Calculated properties

GGA-PBE gives La substituting for Zr in Ba2ZrTiO6 [P4mm] (1 in 4) (remark: doubtful: the moment doesn't fit the electron count, so bands are partly filled on this k-mesh) a computed max. energy gap near E_F of 2.634 eV and a computed gap between the highest occupied and lowest unoccupied levels of 0.000 eV. Measurements on undoped Ba2ZrTiO6 (alloy, Pm-3m) find a band gap of 3.3 eV (diffuse reflectance).
PBEsol+D3(BJ) predicts that the (11-20) surface of ordered ZnS0.5Se0.5 [P3m1] (7.9-Å-thick slab) has a CBM depth below vacuum of 3.82 eV.
PET-MAD-S 1.6+D3(BJ) (machine-learned potential) predicts that an ultrathin sheet of ordered Mg0.5Zn0.5I2 [P2/m] (2L) has an energy of cleavage of 0.23 J/m2.
GGA-PBE predicts that the (11-20) surface of CuAl [R-3m] (9.7-Å-thick slab) has an electronic DOS in a window of about ±0.2 eV centered on the Fermi energy of 0.401 states/eV per atom.
HSE06@PBE predicts that the (11-20) surface of AgAlO2 [P63/mmc] (5.8 Å film) has a computed minimum direct band gap of 2.869 eV.
r²SCAN gives Cd_Mg (site 6 of 7) in InMg10As [Amm2] (with 10% cadmium) an electronic DOS in a window of about ±0.4 eV centered on the Fermi energy of 0.369 states/eV per atom.
BLYP gives V_I^{×} in NaCl-type TlI (I-rich limit, 32-atom supercell) (remark: doubtful: it includes the strain energy of another functional's geometry) a formation energy E_f of 2.50 eV.
SevenNet-l3i5 (machine-learned potential) gives Hf2SiGeO8 [Immm] a transverse wave speed c_T in a polycrystalline solid of 3.919 km s⁻¹ and a Debye characteristic temperature from elastic data of 588.8 K.
HSE gives ordered Ge0.75Si0.25O2 [C2/m] a computed max. energy gap near E_F of 4.245 eV and a computed gap between the highest occupied and lowest unoccupied levels of 4.245 eV.
GGA-PBEsol gives W2VTiO10 [Pmm2] a maximum local spin moment of 0.522 μ_B.
MS2 gives Al7Ni6Ru [P4/mmm] an electronic DOS in a window of about ±0.4 eV centered on the Fermi energy of 0.436 states/eV per atom.
LDA predicts that a sheet of BiSbSe2Te [R3m] (3 layers) (remark: doubtful: the gap is so narrow that the bands may be crossed or inverted) has a computed minimum direct band gap of 0.160 eV. As measured, bulk BiSbSe2Te (tetradymite solid solution, R-3m) has a band gap of 0.3 eV (77 K, scanning tunneling spectroscopy).
LDA gives ordered Mg0.5Cd0.5Ag [Fm-3m] an electronic DOS in a window of about ±0.2 eV centered on the Fermi energy of 0.252 states/eV per atom and a mean Fermi speed of 14.12 10⁵ m/s.
PW91 gives TaWN2 [Pmc21] an electronic DOS in a window of about ±0.2 eV centered on the Fermi energy of 0.411 states/eV per atom.
r²SCAN gives NiCoGe2 [Pmc21] (at a (100) biaxial strain of +2%, indices referred to the ordered structure's axes) an electronic DOS in a window of about ±0.4 eV centered on the Fermi energy of 0.399 states/eV per atom.
GGA-PBE gives Pt substituting for Ni (next to 2 Co, 9 Fe and 3 Ni) in CoNi2Fe3 [P3m1] (16.7% Pt) an electronic DOS in a window of about ±0.4 eV centered on the Fermi energy of 0.849 states/eV per atom, a spin polarization P close to the Fermi level of -54.10 %, a total magnetization of the cell of 32.8 μ_B and a maximum local spin moment of 2.813 μ_B.
PBE+D3(BJ) gives Sb_S (site 3 of 3) in ZrHf2S3Se3 [P3m1] (substituted fraction x = 1/12) an a-axis lattice constant of 3.677 Å, a lattice parameter c of 17.74 Å, a ⟨d_NN⟩ (dopant site, 3-fold coordination) of 2.900 Å and a volume change per atom of 0.467 %.
GGA-PBEsol gives the (010) surface of GeSc2SeTe3 [Imm2] (5.7 Å film) a computed minimum direct band gap of 0.907 eV.
PBE+D3(BJ) predicts that the (100) surface of Ga6P3Sb2As [C2] (12.3-Å-thick slab) (remark: doubtful: it includes the strain energy of another functional's geometry) has a surface energy per unit area of 0.77 J/m2.
PBE+D3(BJ) gives Sn2TiZrSe8 [P2/m] a volume per atom of 24.3 Å³ per atom.
GGA-PBE gives the (010) surface of Ga3AlP3As [Cm] (5.9 Å film) a valence band maximum below the vacuum level of 5.39 eV.
MACE-MPA-0 (machine-learned potential) predicts that the (010) surface of Ga [Cmce] (15.3-Å-thick slab) has a surface energy per unit area of 0.60 J/m2. In the lab, Ga (Cmce) shows a mean surface energy of 0.767 J/m² (283 to 293 K).
optB86b-vdW gives the (100) surface of zircon-type VYO4 (10.7-Å-thick slab) (remark: doubtful: it includes the strain energy of another functional's geometry) a surface energy per unit area of 0.74 J/m2.
GGA-PBE gives Ga_Co (site 4 of 4) in NiCo4Fe [P3m1] (6.25% Ga doping, +1% biaxial strain in the (0001) plane) an electronic DOS in a window of about ±0.4 eV centered on the Fermi energy of 1.077 states/eV per atom, a spin polarization P close to the Fermi level of -43.68 %, a total magnetization of the cell of 34.86 μ_B and a maximum local spin moment of 2.362 μ_B.
GGA-PBE gives the (010) surface of PdPtGeSi [P21/m] (7.2-Å-thick slab) a vacuum work function of 4.67 eV.
r²SCAN gives V_Al^{×} (site 2 of 3) in Al2O3 [R-3] (40 atoms/cell) a computed max. energy gap near E_F of 6.417 eV and a computed gap between the highest occupied and lowest unoccupied levels of 0.019 eV. In experiments on undoped Al2O3 (phase not stated), the band gap is 8.8 eV (approximate).
PBE0@PBE predicts that 1T-SnSSe has a computed VBM–CBM gap of 2.09 eV. Experimentally, SnSSe (alloy, P-3m1) has a band gap of 1.59 eV (nanostructure, diffuse reflectance).
r²SCAN predicts that HfZrCa2O6 [R3m] has a harmonic mean of the directional hole effective masses of 1.456 m0.
PET-OMAD-S (machine-learned potential) gives the (11-20) surface of AlIn2As2Sb [P3m1] (8.6-Å-thick slab) a surface energy per unit area of 0.45 J/m2.
GGA-PBEsol gives Pb2RbCsCl3IBr2 [Pmm2] (remark: doubtful: the cell and its end members may not have kept one structure) an alloy formation enthalpy from the Pmm2 parent compounds Cs2Pb2Cl3IBr2 and Rb2Pb2Cl3IBr2 of 1.042 meV/atom.
PET-OMat-S+D3(BJ) (machine-learned potential) predicts that As_S (site 1 of 4) in ordered W0.75Mo0.25S2 [Pmm2] (substituted fraction x = 1/16) has a ΔE_sub of 1.74 eV.
r²SCAN predicts that a (001) slab of PdSi (thickness ≈ 12 Å) has an electronic DOS in a window of about ±0.2 eV centered on the Fermi energy of 0.380 states/eV per atom.